Computed values

At the r2SCAN meta-GGA level, ScB2C (Cmmm) shows a formation energy of -0.59 eV per atom.

At the r2SCAN+rVV10 level, Cs3(OH)3·2H2O (Imm2) shows a formation energy of -1.35 eV per atom.

According to r2SCAN meta-GGA, Sc2GdB6 (P6/mmm) has a formation energy of -0.73 eV per atom.

According to HSE06 hybrid DFT, GdLiCs2Cl6 (Fm-3m) has a calculated band gap of 6.13 eV.

According to r2SCAN meta-GGA, RuCoF8 (C2/m) has a density of 4.09 g/cm³ and a cohesive energy of 3.73 eV/atom.

According to r2SCAN meta-GGA, BeTiGe (Pnma) has a bulk modulus of 135 GPa.

At the r2SCAN+rVV10 level, delafossite CuLaO2 shows a density of 5.43 g/cm³, an energy above competing phases of 56 meV/atom and a cohesive energy of 6.02 eV/atom.

At the r2SCAN+rVV10 level, Al2CdTe4 (I-42m) shows a volume of 32.0 Å³ per atom.

According to r2SCAN+D3, TaAuCu2Te4 (P-42m) has a volume of 26.9 Å³ per atom.

At the r2SCAN+D4 level, YbOBr (ytterbium oxybromide) (Pmmn) (remark: the magnetic order is undecided) shows a magnetic moment of 0.33 μB per atom.

According to r2SCAN+D3, CaF2·5H2O (P1) has a volume of 8.9 Å³ per atom.

According to r2SCAN meta-GGA, Co2UGe2 (C2/m) has a volume of 15.7 Å³ per atom. Measurements on Co2UGe2 (I4/mmm) find a volume of 15.81 Å³/atom (diffraction).

At the r2SCAN meta-GGA level, BiMgK (P4/nmm) shows a formation energy of -0.63 eV per atom.

At the r2SCAN meta-GGA level, U2MnN2 (I4/mmm) shows a volume of 15.2 Å³ per atom.

According to r2SCAN meta-GGA, Fe2Sr3O4Cl2 (I4/mmm) has a formation energy of -2.41 eV per atom.

According to r2SCAN+rVV10, MgRbSiSe3 (Cm) has a formation energy of -1.13 eV per atom.

At the HSE06 hybrid DFT level, LaAgRb2Br6 (Fm-3m) shows a calculated least direct gap of 5.01 eV, a density of 3.88 g/cm³ and an energy above competing phases of 60 meV/atom.

At the r2SCAN meta-GGA level, Al5MoBC3 (P3m1) (nonmagnetic calculation) shows a bulk modulus of 178 GPa.

At the r2SCAN+rVV10 level, RuFe2Cl6 (C2/m) shows a lead of parallel spins over the best other order of -1.7 meV per magnetic atom.

According to DFT (PBE), Ba2Ag2Se3 (R-3m) has a density of 5.85 g/cm³ and a cohesive energy of 3.55 eV/atom.

According to r2SCAN+rVV10, Y2ScH3Te3 (P-6m2) has a formation energy of -1.27 eV per atom.

At the r2SCAN meta-GGA level, SiSe2 (silicon diselenide) (Ibam) shows a formation energy of -0.52 eV per atom. In experiments on it, the formation enthalpy is -180 kJ/mol (298 K, thermochemical tables).

According to r2SCAN meta-GGA, FeBe3 (I4/mmm) has a largest atomic moment of 0.63 μB, a magnetisation of 0.00 T and a lead of parallel spins over the best other order of -4.2 meV per magnetic atom.

At the DFT (PBE) level, NaHF2 (sodium hydrogen difluoride) (I4/m) shows a bulk modulus of 21 GPa.

According to r2SCAN meta-GGA, LiScO2 (lithium scandate) (I4_1/amd) has a density of 3.44 g/cm³ and an energy above competing phases of -68 meV/atom.

According to vdW-DF-cx, La2PoI2 (P-3m1) has a magnetic moment of 0.00 μB per atom.

According to r2SCAN meta-GGA, Mn3Fe2B2 (C2/c) has a largest atomic moment of 3.06 μB, a magnetisation of 2.11 T, a size of the spin polarisation at Fermi level of 23 % and a lead of parallel spins over the best other order of 9 meV per magnetic atom.

At the HSE06 hybrid DFT level, ThAl2CaO6 (Imm2) shows a formation energy of -3.38 eV per atom.

At the r2SCAN meta-GGA level, Al3ScCO4 (R3m) shows a formation energy of -2.55 eV per atom.

According to r2SCAN meta-GGA, Sn3Na2 (P4_132) has a formation energy of -0.09 eV per atom.

According to r2SCAN+rVV10, BiP6F3 (P-1) has a calculated least direct gap of 0.08 eV.

At the r2SCAN meta-GGA level, Ti4Cr4N7 (P4/mmm) shows a density of 5.66 g/cm³, an energy above competing phases of 65 meV/atom, a cohesive energy of 5.73 eV/atom and a states at Fermi level of 0.31 per eV per atom.